DFT results

Formula & Space group & Case & experiment & Method & Remark & Result \\
\hline
Al5GaN6 & - & (10-10)-cut slab, about 9 Å thick ({11-20} on the underlying hexagonal axes) & - & LDA & - & ionization potential 6.13 eV \\
BiSbSe3 & R3m & isolated sheet, 3 layers & - & HSE06 & doubtful & conduction band minimum below the vacuum level 5.09 eV \\
Cd3Zn2S5 & Cm & (010) surface, 4.0 Å film & - & PBE & - & ionization potential 6.03 eV \\
GaIn3SbN3 & Pm & - & - & PBEsol & - & V/N 17.5 A^3/atom \\
CsCl-type CsI & Pm-3m & (110) surface, 9.9 Å film & CsI (Pm-3m): ionisation energy = 6.45 eV (photoelectric threshold) & revPBE+D3 & - & ionization potential 4.77 eV \\
Nb2TaHfN4 & P3m1 & (11-20) facet, 7.5 Å film & - & PBEsol & doubtful: it includes the strain energy of another functional's geometry & γ_surf 2.97 J/m^2 \\
Ti3Sn3N8 & P-6 & - & - & PBE & - & calculated largest spacing between adjacent energy levels near the Fermi level 1.476 eV; calculated ε(lowest unoccupied) − ε(highest occupied) 1.476 eV \\
Ti3CN2 & Immm & - & - & PET-OMAD-S (machine-learned potential) & - & E_form -1.67 eV/atom \\
CuTi & P4/mmm & - & a = 3.14, c = 2.856 Å (diffraction); CuTi (amorphous): density = 6.25 g/cm³ & LDA & - & length of lattice vector a 2.614 Å; c lattice constant 3.849 Å; ρ_calc 7.036 g cm⁻³; ⟨dNN⟩ 2.614 Å; shortest interatomic contact 2.614 Å \\
PbSiGeC & I212121 & - & - & optB88-vdW & - & electronic density of states near the Fermi level (within about 0.4 eV) 0.130 states/eV per atom \\
Pt2TiTe2Se4 & - & isolated sheet & - & PBEsol & doubtful: the gap is so narrow that the bands may be inverted & effective mass of electrons 0.58 m_e \\
HfSnS4 & C2/m & sheet, 3 layers & - & LDA & - & conduction band minimum below the vacuum level 6.57 eV \\
InY3P4 & Pm-3m & neutral P vacancy (V_{P}) (next to 2 In and 4 Y), 32-atom cell & - & r2SCAN & - & average outward relaxation of the first-neighbor shell around the defect 0.071 Å; maximum atomic displacement in the host lattice 0.116 Å \\
ordered In0.5Al0.5P0.5As0.5 & P3m1 & neutral Al antisite on the P site (Al_{P}) (next to 3 Al and 1 In), 36-atom cell, from the pure elements & - & PET-OMat-S (machine-learned potential) & - & defect formation energy 3.03 eV \\
Co6NbGe6 & P6/mmm & (10-11) facet, 11.2 Å film & - & r2SCAN & - & electronic density of states near the Fermi level (within about 0.2 eV) 0.635 states/eV per atom \\
MgSb2 & P21/m & (010) surface, 4.0 Å film & - & PBE & - & work function 4.38 eV \\